Simulation summary

Compound; Symmetry; Case; observed; Functional; Remark; Average volume per atom [A^3/atom]
SnGe3C2; No. 8; P = 2 GPa; -; HSE06 hybrid DFT; -; 16.0
RhNb; No. 10; P = 12 GPa; RhNb (P4/mmm) at ambient pressure: volume = 15.38 Å³/atom (diffraction); r2SCAN meta-GGA; -; 15.0
VSe; P63/mmc; -; volume = 16.59 Å³/atom (diffraction); r²SCAN-L; not the ground state; 18.9
Cu2Mg2Sr; No. 139; -; -; r2SCAN meta-GGA; -; 22.0
Pb2SSe; No. 122; -; -; r2SCAN meta-GGA; -; 38.0
CaSrNI; No. 186; -; -; r2SCAN meta-GGA; -; 24.9
SnCdPAs; No. 24; -; -; DFT-LDA; -; 25.8
MoPbSe4; No. 88; -; -; r2SCAN meta-GGA; -; 29.3
Zr2P2O; C2/m; -2% biaxial strain in the (100) plane; -; r2SCAN meta-GGA; -; 18.4
Mg2SeTe; No. 160; -; -; LAK; -; 30.4
PbSn2Si; No. 156; P = 3 GPa; -; DFT-LDA; -; 28.6
Zn2Cd6SSe7; No. 156; -; -; BEEF-vdW; -; 28.4